DFT results

GeBi3SbTe7 [P3m1, no. 156] by rev-vdW-DF2 → calculated bandgap energy 0.4 eV
Ca4P2O [I4/mmm], on the lattice of Ca4As2O by PET-OMat-S (machine-learned potential) → polycrystalline shear modulus in the Voigt-Reuss-Hill approximation 39.58 GPa, VRH Young's modulus 94.17 GPa, stiffness matrix element C11 115.1 GPa, stiffness matrix element C12 18.71 GPa, stiffness matrix element C13 23.36 GPa, stiffness matrix element C33 95.07 GPa
Fe6PtGa [P4/mmm, no. 123] by PBE+rVV10L (remark: doubtful: it includes the strain energy of another functional's geometry) → formation energy -0.1 eV atom⁻¹
YCr4Ni3O12 [Im-3] by DFT (r2SCAN) → magnetization M 0.7 μB per atom
Pd4Ni2Si3 [Amm2, no. 38] by DFT-PBEsol → DOS within ~0.2 eV of EF 0.228 states/eV per atom
GaInN2 [R-3m, no. 166] by DFT-PBE → volume per atom 11 Å^3/atom
Pt2MnGa [Fm-3m, no. 225] by DFT-PBE → DOS within ~0.2 eV of EF 0.518 states/eV per atom, avg. Fermi velocity vF 6.259 10⁵ m/s, electron spin polarization in an energy window around EF -16.91 %, maximum local spin moment 3.740 μ_B
MgCdAl4O8 [F-43m, no. 216] by DFT-PBE → D_calc 4.277 g/cm^3, ⟨dNN⟩ 1.960 Å, lattice parameter along the a axis 8.333 Å, mean Mg-site bond distance (CN = 4) 2.009 Å
thortveitite (Sc2Si2O7) [C2/m, no. 12], +3% equibiaxial strain in (001), other strain components zero by DFT-PBE → harmonic average of the effective mass of holes over crystal directions 2.133 mₑ, average of the two in-plane principal stresses (tension taken as positive) 9.330 GPa
rock-salt NaF [Fm-3m] by DFT (r2SCAN) → volume per atom 12 Å^3/atom [experiment: volume 12.44 Å³/atom (303 K, diffraction)]
Ta3Cu [Pm-3m, no. 221] by PET-OMat-S (machine-learned potential) → formation energy 0.1 eV atom⁻¹
Ba2HfZrO6 [P4/mmm] by HSE06@PBE → calculated bandgap energy 5.2 eV
Hf3ZrSe8 [P-42m] by AM05 → formation energy -1.0 eV atom⁻¹
WRu3 [P63/mmc, no. 194] by rSCAN → formation energy -0.1 eV atom⁻¹
TiS2 [P-3m1, no. 164] by r²SCAN+rVV10 → DOS within ~0.2 eV of EF 0.108 states/eV per atom
YScTa2O8 [P2, no. 3], uniaxial strain ε = -0.75% along [100] by DFT (LDA) → volume per atom 12 Å^3/atom
Sr3LaCoO6 [R-3c, no. 167] by DFT (r2SCAN) → magnetization M 0.0 μB per atom
GeSi2 [P-3m1, no. 164], uniaxial strain ε = +1.2% along [1-100] by GFN1-xTB (tight binding) → electron band mass 0.32 mₑ
Hf3ZrO8 [Amm2], +3% uniaxial strain along [001] by DFT-PBEsol (remark: doubtful) → static dielectric constant κ 95
Hf2ZrS6, sheet, -0.75% biaxial strain in its plane by HSEsol → calculated direct band gap 1.915 eV
NiZnTi2O6 [R3, no. 146], uniaxial strain ε = -3% along [1-100] by WC (remark: doubtful) → electron band mass 2.52 mₑ
InGa2P2As [P3m1], at 6 GPa by rev-vdW-DF2 → volume per atom 22 Å^3/atom
C15 YIr2 [Fd-3m], -1.5% biaxial strain in the (001) plane, other dimensions held by LDA (VWN) → DOS within ~0.2 eV of EF 0.576 states/eV per atom
TaNbP2 [Imm2, no. 44] by SevenNet-l3i5+D3(BJ) (machine-learned potential) → polycrystalline shear modulus in the Voigt-Reuss-Hill approximation 102.8 GPa, VRH Young's modulus 263.1 GPa, νH 0.279, aggregate compressional wave velocity VP 6.115 km/s, S-wave velocity of the polycrystalline material 3.386 km/s, elastic Debye temperature θD 450.0 K
α-Ga, at a pressure of 8 GPa by DFT-PBE → DOS within ~0.2 eV of EF 0.182 states/eV per atom, avg. Fermi velocity vF 8.277 10⁵ m/s
CsAuAgCl3 [Ama2, no. 40], (001) in-plane biaxial strain of +2.4% by MACE-MPA-0 (machine-learned potential) → strain energy Es 1.900 meV atom⁻¹, average of the two in-plane principal stresses (tension taken as positive) 0.346 GPa
InScAl2O6 [P21/c] by DFT-PBEsol → lowest zone-center optical phonon frequency (negative if imaginary) -92.09 1/cm
Au10CdSn [C2], +1.5% biaxial strain in the (001) plane by SevenNet-l3i5 (machine-learned potential) → volume per atom 19 Å^3/atom
Ru2RhNiAl4 [R-3m, no. 166] by PET-OMat-S (machine-learned potential) (remark: without LO-TO splitting) → top zone-centre optical mode 345 1/cm
NbWTe3S, freestanding sheet by DFT (r2SCAN) → DOS within ~0.2 eV of EF 0.620 states/eV per atom
In2Ga2Se3Te [P3m1], +1.12% shear strain between [11-20] and [1-100] by PBE+D3(BJ) → ⟨dNN⟩ 2.602 Å, shortest Se nearest-neighbour distance 2.534 Å, d_max from Se to its first coordination shell 2.650 Å
BaCo2As2O8 [R-3, no. 148] by PBE+U → lattice parameter along the a axis 5.059 Å, c lattice constant 24.10 Å [experiment: a = 5, c = 23.25 Å (4.2 K)]